Compound; Space group; Case; Functional; Remark; Result; measured
MnGe4Se5; I4; -; N12; "not the ground state; doubtful"; CBM effective mass 1.13 mₑ; -
Ti3Co2Cu; #164; -; SCAN+rVV10; -; "electronic density of states near the Fermi level (within about 0.2 eV) 0.565 states/eV per atom; near-EF spin polarization 22.72 %; highest spin moment of any atom 1.522 μB"; -
TiNbInC; #164; -; GGA-PBEsol; without LO-TO splitting; highest phonon wavenumber at q = 0 (without LO–TO splitting) 659 cm^-1; -
HgWO4; C2/c; -; r2SCAN0; doubtful: it includes the strain energy of another functional's geometry; total-energy difference E − E_I41/a -6.19 meV per atom; -
Ti2TaCu6; P6/mmm; at 3 GPa; GGA-PBEsol; -; theoretical VBM–CBM gap 0.00 eV; -
C6H4ClNO; #4; +1% biaxial strain in the (100) plane; DD-r2SCANH; -; theoretical direct band gap 3.537 eV; -
Y4Ni2ZnGa; #166; -; r2SCAN+rVV10; -; volume 20.7 Å3/atom; -
B2 TiAu; -; at 5 GPa; r2SCAN+rVV10; -; "electronic density of states near the Fermi level (within about 0.2 eV) 0.777 states/eV per atom; mean Fermi velocity ⟨vF⟩ 3.603 10⁵ m/s; near-EF spin polarization 20.64 %; highest spin moment of any atom 0.859 μB"; TiAu (Pmma): ordered moment 0.15 μB (for Ti, at 2 K, by neutron diffraction, on a polycrystal)
C20H16Br4FeS8Se8; #2; +1% uniaxial strain along [010]; SOGGA; -; theoretical VBM–CBM gap 0.00 eV; -
CO2; #136; at 1 GPa; HSE06+D3; -; volume 13.7 Å3/atom; CO2 (Pa-3) at ambient pressure: volume 14.82 Å³/atom (150 K, diffraction)
Au8Zn2Ga; #12; -; GGA-PBEsol; -; volume 16.3 Å3/atom; -
VS2; #194; on the lattice of NbS2; r2SCAN+D3(BJ); -; "electronic density of states near the Fermi level (within about 0.4 eV) 0.401 states/eV per atom; near-EF spin polarization 70.91 %; highest spin moment of any atom 1.195 μB"; -
MgFe2B2; #139; -; r²SCAN; "not the ground state; doubtful"; "elastic stiffness c44 100.3 GPa; ν_VRH 0.299"; -
Ag3TlZrS4; #215; +1% biaxial strain in the (001) plane; HSE; -; theoretical VBM–CBM gap 2.84 eV; -
CaRhF6; R-3; -; r²SCAN; -; "cell parameter a 5.196 Å; crystallographic density Dx 3.721 g/cc; ⟨dNN⟩ 1.962 Å"; -
BaYMn4P4; #123; at 3 GPa; HSE; doubtful; "elastic stiffness c44 38.44 GPa; ν_VRH 0.247; polycrystalline longitudinal sound velocity 5.094 km s⁻¹; transverse elastic wave velocity in the polycrystal 2.954 km s⁻¹; ΘD (elastic) 366.4 K"; -
TiSi; #65; +1.5% uniaxial strain along [001]; HSE; -; "electronic density of states near the Fermi level (within about 0.2 eV) 0.384 states/eV per atom; mean Fermi velocity ⟨vF⟩ 5.519 10⁵ m/s; E_strained − E_unstrained 1.148 meV per atom; uniaxial stress (tension positive) 2.296 GPa"; -
WPtGe; Pnma; -; PET-OMat-S (machine-learned potential); -; "shear modulus (VRH average) 47.80 GPa; VRH Young's modulus 133.6 GPa; ν_VRH 0.398; polycrystalline longitudinal sound velocity 4.188 km s⁻¹; transverse elastic wave velocity in the polycrystal 1.727 km s⁻¹; ΘD (elastic) 232.9 K"; -
Hf3C2Sb; #194; +0.75% biaxial strain in the (0001) plane; BEEF-vdW; -; "electronic density of states near the Fermi level (within about 0.4 eV) 0.352 states/eV per atom; E_strained − E_unstrained 1.724 meV per atom; mean in-plane normal stress in the tension-positive convention 2.376 GPa"; -
Pb2CoNbO6; Fm-3m; -; mBEEF; doubtful: the cells may be in different spin or electronic states, so their differences needn't come from the stated change; volume 12.0 Å3/atom; -
MnFeGe2; #65; -; PET-OMat-S (machine-learned potential); -; volume 12.3 Å3/atom; -
KRhS2; #160; -; GGA-PBEsol; -; volume 19.6 Å3/atom; -
P; #205; at 1.5 GPa; r2SCAN+D3(BJ); -; "crystallographic density Dx 3.718 g/cc; ⟨dNN⟩ 2.401 Å; min. P–1NN distance 2.401 Å; distance from P to its farthest first-shell neighbor 2.401 Å; relative change in volume ΔV/V0 -60.48 %"; P (white (cubic), I-43m) at ambient pressure: density 1.82 g/cm³
CaMn2O5; Pmmn; on the lattice of CaV2O5; GGA-PBEsol; -; "electronic density of states near the Fermi level (within about 0.4 eV) 0.242 states/eV per atom; near-EF spin polarization 62.17 %; highest spin moment of any atom 2.531 μB"; -
YCuO3; #167; -; GGA-PBEsol; -; "real part of the complex refractive index at 589 nm 1.936; real part of the complex refractive index at 193 nm 2.703; imaginary refractive index (193 nm) 0.934"; -
Rh2Cu3; R-3m; -; GGA-PBEsol; without LO-TO splitting; highest phonon wavenumber at q = 0 (without LO–TO splitting) 259 cm^-1; -
Pb4ZnS5; #79; -; PET-OMAD-S (machine-learned potential); -; formation energy -0.53 eV per atom; -
Pt2Pd3Si4; P3m1; -; WC; -; electronic density of states near the Fermi level (within about 0.2 eV) 0.411 states/eV per atom; -
MnSnCl6; #149; on the lattice of MgSnCl6; WC; -; highest spin moment of any atom 4.236 μB; -
Pb3HgSe2Te2; Amm2; -; sX-LDA; -; "theoretical direct band gap 0.529 eV; median optical transition energy 2.663 eV"; -
ordered NiIrGe0.5Si0.5; #123; -; WC; doubtful: it includes the strain energy of another functional's geometry; formation energy -0.25 eV per atom; -
CuSnBi; #166; at 3 GPa; r²SCAN; -; "cell parameter a 4.389 Å; c-axis lattice parameter 25.23 Å; crystallographic density Dx 9.262 g/cc; ⟨dNN⟩ 2.719 Å; min. Sn–1NN distance 2.667 Å; distance from Sn to its farthest first-shell neighbor 2.784 Å"; -